Computed values

α-cristobalite SiO2 (P41212), (100) surface, 5.0 Å film
functional: MACE-MPA-0 (machine-learned potential)
surface energy γ: 0.66 J/m²
expt.: SiO2 (amorphous): mean surface energy 0.259 J/m² (296 K, surface in air, HF solution calorimetry)

Bi5SbSe7Te2, two-dimensional (2D) nanosheet
functional: DFT-PBEsol
calculated band gap E_g: 0.75 eV

Si2GeSn (R3m), (11-20) surface, 4.1 Å film, hydrogen-capped
functional: DFT (LDA)
electron affinity: 2.94 eV

CrGe2S2Se (Immm)
functional: DFT (LDA)
magnetization M: 0.67 μ_B/atom

hcp Al (P63/mmc), (10-11) surface, 10.9 Å film
functional: DFT (LDA)
mean density of states in a window of roughly ±0.2 eV centred on E_F: 0.482 states/eV per atom

Si2TiZr (Pmc2_1), neutral silicon vacancy (next to 2 Si, 3 Ti and 4 Zr), 32-atom cell
functional: DFT-PBE
average outward displacement of the defect's nearest neighbors: -0.022 angstrom
largest displacement of a host atom: 0.105 angstrom

zinc-blende GeSi, (110) slab, 5.9 Å film, hydrogen-capped
functional: r2SCAN+rVV10
electron affinity: 3.11 eV

Al3BN4 (Cm)
functional: PET-MAD-S 1.6+D3(BJ) (machine-learned potential)
remark: doubtful: the cell and its end members may not have kept one structure
ΔH_mix relative to BN (P63mc) and AlN (P63mc): 242.5 meV per atom

Sb2Te3 (antimony tritelluride) (Pnma), two-dimensional (2D) nanosheet, 1 layer
functional: PBE+D3(BJ)
E_form: 0.05 eV atom⁻¹

HgO3Re (Pm-3m)
functional: DFT-r2SCAN
a: 3.913 angstrom

rock-salt scandium mononitride
functional: RPBE
mean density of states in a window of roughly ±0.2 eV centred on E_F: 0.022 states/eV per atom

Al2CdO3S (R-3m), silver at the cadmium position, 1 in 4
functional: DFT-PBEsol
substitution energy: 2.04 eV

AsNbPTa (Imm2), (010) slab, 5.1 Å film
functional: DFT-PBE
surface energy γ: 2.51 J/m²

BrCsF (I4/mmm), (110) slab, 12.1 Å film
functional: DFT (LDA)
electron affinity: 3.36 eV

Ge2SeTe (P2_1/m), two-dimensional (2D) nanosheet, 2 layers
functional: rev-vdW-DF2
remark: doubtful: the cells may differ in a second way, such as a distortion that only some of them made, so their differences needn't come from the stated change
cleavage energy E_cl: 0.49 J/m²

Bi2CaMg2 (P-3m1), (0001) slab, 22.8 Å film
functional: DFT-PBEsol
ionization potential (IP): 3.76 eV

GeSe2Sn (Pmc2_1)
functional: HSE06@PBE
calculated band gap E_g: 1.08 eV

TiW3 (C2/m), (100) slab, 13.4 Å film
functional: DFT-PBEsol
surface energy γ: 3.24 J/m²

rhombohedral LN (R3c), (11-20) slab, 5.2 Å film
functional: DFT-PBE
ionization potential (IP): 6.32 eV

AsPSiZn (R3m), neutral zinc vacancy, 28-atom cell
functional: DFT (LDA)
average outward displacement of the defect's nearest neighbors: -0.255 angstrom
largest displacement of a host atom: 0.288 angstrom

CsCl-type ruthenium monosilicide (Pm-3m), (110) slab, 16.6 Å film
functional: PET-OMAD-S (machine-learned potential)
surface energy γ: 1.76 J/m²

brizziite (sodium metaantimonate), (11-20) slab, 5.3 Å film
functional: DFT-HSE06
remark: doubtful: the cells may differ in a second way, such as a distortion that only some of them made, so their differences needn't come from the stated change
ionization potential (IP): 7.94 eV

A15 AuZr3
functional: PET-MAD-S 1.6 (machine-learned potential)
volume: 21.0 A^3/atom
expt.: volume 20.64 Å³/atom (diffraction)

SnCu, (10-10) film, about 11 Å thick, with Pt for the outermost Sn
functional: DFT (LDA)
mean nearest-neighbour distance: 2.456 angstrom
thickness d from the bottommost to the topmost atom: 7.436 angstrom
distance from a substituted site to the nearest host atom in the film: 2.548 angstrom

Li2SeO4 (lithium selenate) (P2_1/c)
functional: DFT-PBE
remark: doubtful
directionally averaged hole effective mass (harmonic mean): 6.830 m₀

Ag3Au2Bi (R32)
functional: DFT-PBE
E_form: 0.02 eV atom⁻¹

ZrTiSe4 (P2/m), sheet, 1 layer
functional: PBE+D3(BJ)
cleavage energy E_cl: 0.51 J/m²

Sb4Se3Te3 (C2/m), (010) slab, 8.3 Å film
functional: DFT-PBEsol
calculated band gap E_g: 0.66 eV
expt.: bulk Sb2Se1.5Te1.5 (alloy): optical gap 0.09 eV (optical properties)

AgInTe2 (P-42_1m), (100) slab, 14.7 Å film
functional: DFT-PBEsol
electron affinity: 4.34 eV

tetragonal tungsten silicide, neutral tungsten vacancy, under -0.5% of biaxial strain in the (001) plane, 27-atom cell
functional: DFT (LDA)
mean density of states in a window of roughly ±0.4 eV centred on E_F: 0.165 states/eV per atom

HfSe6Zr2 (R-3), two-dimensional (2D) nanosheet, 3 layers
functional: DFT (LDA)
ionization potential (IP): 5.80 eV

Cd3CuTh8 (P422)
functional: SevenNet-0 (machine-learned potential)
E_form: -0.06 eV atom⁻¹